BaMg3O4 (Cmmm) was studied in r2SCAN+rVV10, where its average electron effective mass equals 0.32 m₀.
Within PET-MAD-S 1.6+D3(BJ) (machine-learned potential), orthorhombic LuYRbF₇ (Amm2) is found to have a modulus of rigidity (Hill average) of 19.22 GPa, a polycrystalline Young's modulus (Hill) of 52.48 GPa, an isotropic Poisson ratio (VRH) of 0.365, a polycrystalline longitudinal sound velocity of 4.329 km/s, an isotropic aggregate V_S of 1.996 km/s and a Debye temperature from elastic constants of 262.4 K.
orthorhombic NiPtRu₂ (Cmmm) was studied in LAK, where its electronic DOS in a window of about ±0.2 eV centered on the Fermi energy equals 1.440 states/eV per atom and its mean magnitude of the group velocity on the Fermi surface equals 3.718 10⁵ m/s.
Within PET-OMAD-S (machine-learned potential), rhombohedral GaZn₂Sr (R3̄m) is found to have an incompressibility of 42 GPa.
cubic copper(I) nitride (ε_[111] = -1.5%, uniaxial) was studied in AM05 (remark: without LO-TO splitting), where its maximum zone-center phonon frequency (no LO-TO splitting) equals 674 cm^-1. Experiment gives Cu3N (cubic anti-ReO3, Pm-3m) a highest zone-centre phonon of 629.1 cm⁻¹ (film, FTIR reflectivity and transmissivity).
LaYBi2 (R-3m) (-1% biaxial strain in the (10-10) plane) was studied in MACE-MPA-0 (machine-learned potential), where its volume per atom equals 34.0 Å³ per atom.
cubic zinc hexafluorotitanate (ZnTiF₆) (Fm3̄m) (-1.5% isotropic strain within the (001) plane) was studied in DFT (PBEsol), where its lowest zone-centre optic mode frequency (negative when imaginary) equals -76.89 cm^-1, its average high-frequency dielectric constant equals 2.523, its directionally averaged long-wavelength refractive index equals 1.588 and its refractive index difference n_e − n_o equals 0.003.
rhombohedral LaNa₂CsCl₆ (R3) was studied in DD-RSH-CAM, where its computed min. direct gap equals 8.737 eV.
Within HSE06 hybrid DFT, wurtzite gallium(III) phosphide is found to have a computed min. direct gap of 2.198 eV. In the lab, GaP (P63mc) shows a band gap of 2.19 eV (nanostructure, film, 10 K, photoluminescence excitation).
Within DFT (PBEsol), Zr4AuZn3 (P4/mmm) is found to have a volume per atom of 18.2 Å³ per atom.
Mo3WS12 (P1) was studied in HSE06 hybrid DFT (remark: doubtful: it relaxed to a cell whose proportions differ from the given one's by over 8%), where its computed min. direct gap equals 1.895 eV and its hole effective mass m_h* harmonically averaged over directions equals 1.978 m₀.
orthorhombic MoSnCu₆Se₄S₄ (Imm2) was studied in r2SCAN+rVV10, where its volume per atom equals 20.6 Å³ per atom.
Within r2SCAN meta-GGA, rhombohedral In₇P₆Sb (R3m) (shear strain of +4.5% between the [11̄00] and [112̄0] directions) is found to have a nearest-neighbor distance averaged over all atoms of 2.571 Å, a shortest P–neighbor distance in the first coordination shell of 2.540 Å and a first-shell P bond distance (max.) of 2.600 Å.
Within r2SCAN+rVV10, Heusler Co2MnTi (Fm-3m) (remark: doubtful) is found to have a computed VBM–CBM gap of 0.00 eV.
TaAu (Cmme) was studied in WC, where its volume per atom equals 17.5 Å³ per atom.
tetragonal Lu₄CS₃ (I4/mmm) was studied in DFT (PBEsol) (remark: without LO-TO splitting), where its maximum zone-center phonon frequency (no LO-TO splitting) equals 504 cm^-1.